DFT results

DFT (r2SCAN) run on CaMgZn4As4 (space group P-3m1, no. 164) finished: V/N = 19.9 Å^3/atom
G0W0 with the Bethe-Salpeter equation (from r2SCAN) run on TiWO2(PO4)2 (space group P4/n) (remark: estimated for the indirect exciton, with the direct one at 3.82 eV) finished: theoretical optical energy gap from BSE on top of G0W0 = 3.64 eV
r2SCAN+U run on hexagonal CoO finished: density = 5.21 g/cm³, E_compound − E_competing phases = -89 meV/atom [measured: CoO (cubic, Fm-3m): density = 6.45 g/cm³ (298 K)]
DFT (r2SCAN) run on LuY4In3 (space group P-31m) (remark: the magnetic order is undecided) finished: magnetic moment = 0.10 μB/atom
hybrid DFT (HSE06) run on cubic Mg2Ge finished: theoretical band gap = 0.51 eV [measured: band gap = 0.53 eV (300 K, indirect)]
DFT (r2SCAN) run on LiCu2P2 (space group I4/mmm, no. 139) finished: V/N = 14.1 Å^3/atom [measured: volume = 14.43 Å³/atom (diffraction)]
Boltzmann equation in PET-MAD, on a structure that the potential relaxed and DFT didn't run on NaSrLaI6 (space group P-31c, no. 163), temperature: 300 finished: isotropic average of the lattice thermal conductivity κl at 300 K from MLP-based BTE calculations = 0.40 W/m-K, lattice thermal conductivity along the most conductive direction at 300 K from the Boltzmann transport equation with a machine-learned potential = 0.41 W/m-K, lattice thermal conductivity along the least conductive direction at 300 K (BTE, machine-learned potential) = 0.40 W/m-K, lattice thermal conductivity anisotropy ratio κ_max/κ_min at 300 K (BTE, machine-learned potential) = 1.03, average isotopically pure lattice thermal conductivity at 300 K (BTE, machine-learning potential) = 0.40 W/m-K, average phonon linewidth-to-frequency ratio at 300 K from the Boltzmann transport equation with a machine-learned interatomic potential = 6.5 %
DFT (r2SCAN) run on Rh2H3 (space group P-3m1, no. 164) (remark: the magnetic order is undecided) finished: maximum local magnetic moment = 0.27 μB, saturation magnetization = 0.00 T, absolute value of the spin polarization at EF = 0.0 %, lowest energy among non-FM spin configurations, referenced to FM = -2 meV per magnetic atom